hexagonal NaNbS2 in P63/mmc, hexagonal | GW (G0W0@PBEsol) | calculated electronic band gap 0.9 eV
orthorhombic HfZrW2Cr2 in Imm2, orthorhombic, uniaxially strained by +1.6% along [010], zero transverse strain | PBEsol | calculated electronic band gap 0.0 eV
tetragonal SrCaRu2O6 in I-42m, tetragonal, (001) biaxial strain, ε = -0.8% | r²SCAN | calculated electronic band gap 0.0 eV
trigonal Al3AsSb2 in P3m1, trigonal, uniaxially strained by -1.5% along [11-20] | LDA (remark: doubtful: the gap is so narrow that the bands may be crossed or inverted) | calculated electronic band gap 0.1 eV
rhombohedral GaAl3O6 in R3, rhombohedral | GW (G0W0@PBE) | calculated electronic band gap 7.4 eV; vs expt.: GaAl3O6 (alloy, R-3c): band gap 7.88 eV (film, XPS energy-loss onset)
monoclinic Cd3S2Se in C2/m, monoclinic, (001) biaxial strain, ε = -3.6% | LDA | calculated electronic band gap 0.0 eV
MgZrBi2 in R-3m, -1% uniaxial strain along [0001] | PBE | calculated electronic band gap 0.0 eV
trigonal CoAg2Al in P3m1, trigonal, spins antiparallel between neighbouring (0001) planes | PBE | calculated electronic band gap 0.0 eV
cubic SrZrO3 in Pm-3m | PW91 | calculated electronic band gap 3.3 eV
monoclinic W3MoSe4Te4 in Cm, monoclinic, (100) biaxial strain, ε = +0.8% | LDA | calculated electronic band gap 0.5 eV
MnP-type VAs | LDA | calculated electronic band gap 0.0 eV; vs expt.: band gap 0 eV (metallic, no gap)
Ca2In2O5 in Ima2 | HSE06@PBE | calculated electronic band gap 2.3 eV
monoclinic AgPSe2 in C2/m, monoclinic | PBE | calculated electronic band gap 0.2 eV
rhombohedral Zr2TaNb2N5 in R3m, rhombohedral, (0001) biaxial strain, ε = -0.75% | PBEsol | calculated electronic band gap 0.0 eV
LiBiZr2O6 in P4/mmm | HSE06 | calculated electronic band gap 3.1 eV
tetragonal Fe5Co4Pd in P4/m, tetragonal | PBE | calculated electronic band gap 0.0 eV
rhombohedral ZrWCB in R3m, rhombohedral, +0.75% shear, axes [0001] and [1-100] | rev-vdW-DF2 | calculated electronic band gap 0.0 eV
hexagonal ScN in P63mc, hexagonal, cell parameters taken from InN | HSE06 | calculated electronic band gap 4.1 eV; vs expt.: unstrained ScN (Fm-3m): band gap 0.9 eV
tetragonal AgNaHI in P4mm, tetragonal, cell parameters taken from KNaHI | revPBE | calculated electronic band gap 0.9 eV
wurtzite BeO, (0001) biaxial strain, ε = +1.2% | PBEsol | calculated electronic band gap 7.1 eV; vs expt.: unstrained BeO (wurtzite, P63mc): band gap 10.6 eV
hexagonal ZnBC in P-6m2, hexagonal | MS2 | calculated electronic band gap 0.0 eV
cubic Ba2ZrSnO6 in Fm-3m, cubic, +2.4% shear, axes [001] and [110] | PBEsol | calculated electronic band gap 4.1 eV; vs expt.: unstrained BaZr0.5Sn0.5O3 (alloy, Pm-3m): band gap 4.2 eV (UV-vis diffuse reflectance at room temperature)
rhombohedral Cd3Zn2O5 in R-3m, rhombohedral | r²SCAN | calculated electronic band gap 0.5 eV; vs expt.: Cd0.6Zn0.4O (alloy, Fm-3m): optical gap 3.0 eV (film, Transmission and reflection)
monoclinic Hf4AgZnAl6 in C2/m, monoclinic, +4.5% shear, axes [010] and [100] | PBE+rVV10L | calculated electronic band gap 0.0 eV
tetragonal ScNbO4 in P-4m2, tetragonal, P = 10 GPa | LAK | calculated electronic band gap 2.3 eV; vs expt.: ScNbO4 (P2/c): optical gap 4.8 eV (from a fit with excitons, not a Tauc plot, at room temperature, by diffuse reflectance, on a powder)
C1b PtMnSb | PBE | calculated electronic band gap 0.0 eV
rhombohedral V2MoNiSi2 in R3m, rhombohedral | PBEsol | calculated electronic band gap 0.0 eV
alpha-GeTe in R3m, rhombohedral, +1.6% (11-20) biaxial strain, out-of-plane dimension fixed | PBEsol | calculated electronic band gap 0.4 eV; vs expt.: unstrained GeTe (R3m): optical gap 0.8 eV (crystalline, approximate absorption edge, probably Burstein-shifted above the true gap)
monoclinic Y3Sc2InN6 in Cm, monoclinic, (001) biaxial strain, ε = -2% | PBEsol | calculated electronic band gap 0.3 eV
tetragonal BaSrHf2O6 in P4/mmm, tetragonal, +2.4% shear, axes [110] and [001] | HSE06@PBE | calculated electronic band gap 5.3 eV
hexagonal Mo3ReS8 in P-6m2, hexagonal, (0001) biaxial strain, ε = -1.5% | PBE+D3(BJ) | calculated electronic band gap 0.0 eV
monoclinic InGaAl4N6 in Cm, monoclinic, (100) biaxial strain, ε = +0.8% | HSE06@PBE | calculated electronic band gap 3.7 eV